First-principles data

When Cl₂HfN₂Zr in No. 160 is calculated with HSE06, the computed band gap is 2.96 eV.

When Ca₃F₉Y in No. 221 is calculated with HSE06, the computed band gap is 7.34 eV.

When Be₃In₂O₁₈Si₆ in No. 192 is calculated with HSE06, the computed band gap is 5.90 eV.

We ran HSE06 on Ca₄MgO₅ in No. 166 and found that its computed band gap is 5.46 eV.

When Hf₃KN₄ in No. 166 is calculated with r2SCAN+rVV10, the computed band gap is 0.00 eV.

We ran G0W0 with spin-orbit coupling on Ca₂GeI₂Sr in No. 12 and found that its computed band gap is 1.49 eV.

We ran B3LYP on AuFO₁₅Pt₇ in No. 144 and found that its computed band gap is 0.59 eV.

We ran r²SCAN on sillenite-type Bi₁₂GeO₂₀ and found that its computed band gap is 2.94 eV. Measurements on Bi12GeO20 (I23) find an optical gap of 3.0 eV (absorption edge, approximate).

We ran r²SCAN on CuSbY in No. 187 and found that its computed band gap is 0.00 eV.

We ran HSE06 on Ag2CdSiS4 in Pc and found that its computed band gap is 2.56 eV. Experimentally, Ag2CdSiS4 (Pmn21) has a band gap of 2.56 eV (powder, diffuse reflectance).

We ran r2SCAN+rVV10 on Nb₄PS₉ in No. 156 and found that its computed band gap is 0.00 eV.

We ran HSE06 on As₅Cs₂Mg₈Sb in No. 123 and found that its computed band gap is 1.50 eV.